DFT results

## Bi4Ga4CdS (Cm), neutral bismuth vacancy defect (site 3 of 4), 30-atom cell, from the pure elements
r2SCAN results
remark: doubtful: it includes the strain energy of another functional's geometry
formation enthalpy: 1.93 eV

## Zr6N5O (C2/m)
PBEsol results
DOS within ~0.4 eV of EF: 0.349 states/eV per atom

## InCdPSe (R3m)
PET-MAD-S 1.6 (machine-learned potential) results
atomic volume: 27.1 Å³/atom

## Hg2Cd3MgS6 (Cm), substitutional gold impurity at the mercury site (site 1 of 2), 1 in 6
HSE06 results
remark: doubtful: it includes the strain energy of another functional's geometry
ΔE_sub: 1.68 eV

## BaS2O (Aea2)
r2SCAN results
atomic volume: 26.9 Å³/atom

## NiScMg (P4/mmm), (110) slab, 4.5 Å film
LDA results
remark: doubtful: it includes the strain energy of another functional's geometry
E_surf: 1.27 J/m²

## Cu3Au-type Ir3Ta, substitutional iron impurity at the iridium site, 1 in 24
vdW-DF-cx results
remark: doubtful: it includes the strain energy of another functional's geometry
ΔE_sub: 0.87 eV

## AlZnNi4Zr2 (P-3m1), (10-10) slab, 7.0 Å film
r2SCAN results
E_surf: 2.45 J/m²

## Sr2SbAsO6 (C2/m)
PBEsol+D3 results
remark: doubtful: it includes the strain energy of another functional's geometry
enthalpy of formation: -2.13 eV/atom

## Al4Ru5Mn (P4/mmm), (110) slab, 4.2 Å film
PBEsol results
workfunction: 4.73 eV

## AlGa2InSe6 (C2/c)
PBEsol results
polycrystalline transverse sound velocity: 2.119 km/s
ΘD (elastic): 246.2 K

## Sr2Pt4AlSi3 (C222), Eu substituting for Sr, 1 in 6
PBEsol results
ΔE_sub: -0.54 eV

## RhBa6Sb2 (P31m)
r2SCAN results
DOS within ~0.4 eV of EF: 0.787 states/eV per atom

## CuAl2-type In2Ag, (100) slab, 10.2 Å film
r2SCAN results
workfunction: 3.95 eV

## La2CoMnO6 (R-3), (11-20) surface, 5.5 Å film
r2SCAN results
VBM depth below vacuum: 5.19 eV

## zinc orthosilicate-II
HSE06 results
calculated widest band gap in the vicinity of the Fermi level: 4.665 eV
calculated HOMO-LUMO energy gap ΔEHL: 4.665 eV
experiment: Zn2SiO4 (willemite, R-3): band gap = 5.4 eV

## SrMgAu2Ge2 (C2/m), Li substituting for Au, 1 in 8
r2SCAN+rVV10+SOC results
remark: doubtful: it includes the strain energy of another functional's geometry
ΔE_sub: 0.38 eV

## CuErSi (P63/mmc)
PBEsol results
lattice parameter a: 4.093 Å
unit-cell edge length c: 7.375 Å
experiment: a = 4.129, c = 7.299 Å

## Sn4Te3Se (Pm-3m)
HISS results
atomic volume: 30.7 Å³/atom

## AlZn3Sc4 (R-3m), (11-20) slab, 7.0 Å film
HSE06 results
calculated band gap Eg: 0.00 eV

## CoRu10Mo (R-3)
HSE06 results
DOS within ~0.4 eV of EF: 0.807 states/eV per atom

## NiCaO3 (R-3c), substitutional yttrium impurity at the calcium site, 1 in 8
optB88-vdW results
remark: doubtful: it includes the strain energy of another functional's geometry
ΔE_sub: -3.60 eV

## NbTa2Hf3C6 (P3m1), substitutional scandium impurity at the hafnium site (site 2 of 3), 1 in 9
OFR2 results
DOS within ~0.4 eV of EF: 0.253 states/eV per atom

## AlPt4La2Si3 (C222), substitutional indium impurity at the silicon site (4-fold site), 1 in 9
r2SCAN results
DOS within ~0.4 eV of EF: 0.502 states/eV per atom